Computed values

With PET-OMat-S (machine-learned potential), we obtain for TaNb2P5 in Cmc2_1, #36 a VRH shear modulus G of 40.11 GPa, a Young's modulus (Voigt–Reuss–Hill average) of 98.68 GPa, a polycrystalline Poisson's ratio ν (Hill average) of 0.230, a longitudinal wave velocity of the polycrystalline aggregate of 4.479 km/s, a transverse elastic wave velocity in the polycrystal of 2.652 km/s and a Debye temperature derived from elastic moduli of 327.9 K.

With rigid-ion Morse (force field), we obtain for LiNbO3-type MgTiO3 in R3c, #161 (+1% biaxial strain in the (10-10) plane) an atomic volume of 10.4 Å^3/atom. In the lab, unstrained MgTiO3 (R-3) shows a volume of 10.25 Å³/atom (diffraction).

With PET-OMAD-S (machine-learned potential), we obtain for Cr4Ru in I4/m (+2% biaxial strain in the (001) plane) a wavenumber of the lowest-lying optical phonon at the Brillouin zone centre (negative if imaginary) of 145.2 cm-1.

With SCAN, we obtain for GaSeF in P21/m a calculated E_g^dir of 3.000 eV.

With DFT (r2SCAN), we obtain for BaZnS2 in R-3m, #166 an atomic volume of 36.9 Å^3/atom.

With DFT-PBEsol, we obtain for TaW2Mo in Immm (at 16 GPa) an atomic volume of 15.2 Å^3/atom.

Calculations on K2LiAs in R3m, #160 (on the lattice of K2LiSb) with hybrid DFT (HSE06) yield a calculated electronic band gap of 0.85 eV.

With hybrid DFT (HSE06), we obtain for In3Ga2As2Sb3 in R3m, #160 (remark: doubtful: it includes the strain energy of another functional's geometry) a heat of formation of -0.28 eV/atom.